1. malayaite (CaSnSiO5): hybrid DFT (HSE06) computed bandgap 5.33 eV
2. mercuric sulfate (I-4, tetragonal): r2SCANh computed bandgap 3.03 eV [lab value: HgSO4 (Pmn21): band gap 4.13 eV (298 K, UV-Vis-NIR transmittance)]